Computed values

PET-OMat-S+D3(BJ) (machine-learned potential) predicts that In$_3$GaSe$_3$S in Pm has a VRH shear modulus G of 13.78 GPa and a Young's modulus (Voigt–Reuss–Hill average) of 35.41 GPa.
In experiments on GaS (P63/mmc), the volume is 21.57 Å³/atom (diffraction). PBE+D3(BJ) gives gallium(II) sulfide (GaS) in R3m a mean atomic volume of 21.4 A^3/atom.
LDA predicts that InGaSc2O6 in Cm (remark: doubtful: it includes the strain energy of another functional's geometry) has a formation energy per atom of -2.85 eV per atom.
r2SCAN predicts that W$_3$SiGe$_5$ in Fmm2 has a theoretical band-gap energy of 0.00 eV.
r2SCAN predicts that Si$_6$GeC$_3$Sn$_2$ in Cm has a mean atomic volume of 17.4 A^3/atom.
Measurements on Sb2Se3 (Pnma) find an electron affinity of 4.15 eV. HSE06 gives an atomically thin sheet of rhombohedral antimony triselenide in R$\bar{3}$m (thickness of 3 layers) an EA of 4.89 eV.
PBEsol predicts that the (0001) surface of D019 MgCd3 in P63/mmc (5.0 Å film) has an average DOS within approximately ±0.2 eV of the Fermi level of 0.328 states/eV per atom.
LDA predicts that the (111) surface of antifluorite K2Se in Fm-3m (4.3 Å film) has a ⟨d$_{NN}$⟩ of 3.219 Å, a slab thickness d between the centres of the outermost atoms of 2.156 Å and a shortest interatomic distance d$_{min}$ of 3.219 Å.
HSE06 gives a (0 1 0)-oriented Al$_4$P$_3$As surface in Cm (7.8 Å thick film) a theoretical band-gap energy of 2.02 eV.
MACE-MPA-0 (machine-learned potential) predicts that intermetallic ScTaFe in Fmmm (remark: without LO-TO splitting) has a highest phonon wavenumber at q = 0 (without LO–TO splitting) of 226 1/cm.
r2SCAN gives the (110) surface of rock-salt YSb in Fm-3m (8.7 Å film) an average DOS within approximately ±0.2 eV of the Fermi level of 0.154 states/eV per atom.
PBEsol predicts that Sn$_4$S$_6$TeSe in R3m has a v$_t$ (polycrystal) of 2.168 km s⁻¹ and a Θ$_D$ (elastic) of 246.0 K.
PBEsol predicts that hafnium vanadium oxide (HfVO$_4$) in F222 has a highest spin moment of any atom of 0.994 μB.
As measured, MoN (phase not stated) has a formation enthalpy of -70 kJ/mol. PBE gives MoN in P63/mmc a formation energy per atom of -0.39 eV per atom.
rev-vdW-DF2 predicts that $\mathrm{Al_{Pt}}$ in PtSeTe in P3m1 (1 of 9 replaced) (remark: doubtful: it includes the strain energy of another functional's geometry) has a substitutional energy of -0.51 eV.
When MgZn2O3 (alloy, P63mc) is measured, the band gap is 3.99 eV (film, optical transmission). PBE predicts that magnesium zinc oxide (MgZn$_2$O$_3$) in P3m1 has a theoretical largest spacing between adjacent energy levels near the Fermi level of 1.262 eV and a theoretical E$_{gap}$ (HOMO-LUMO) of 1.262 eV.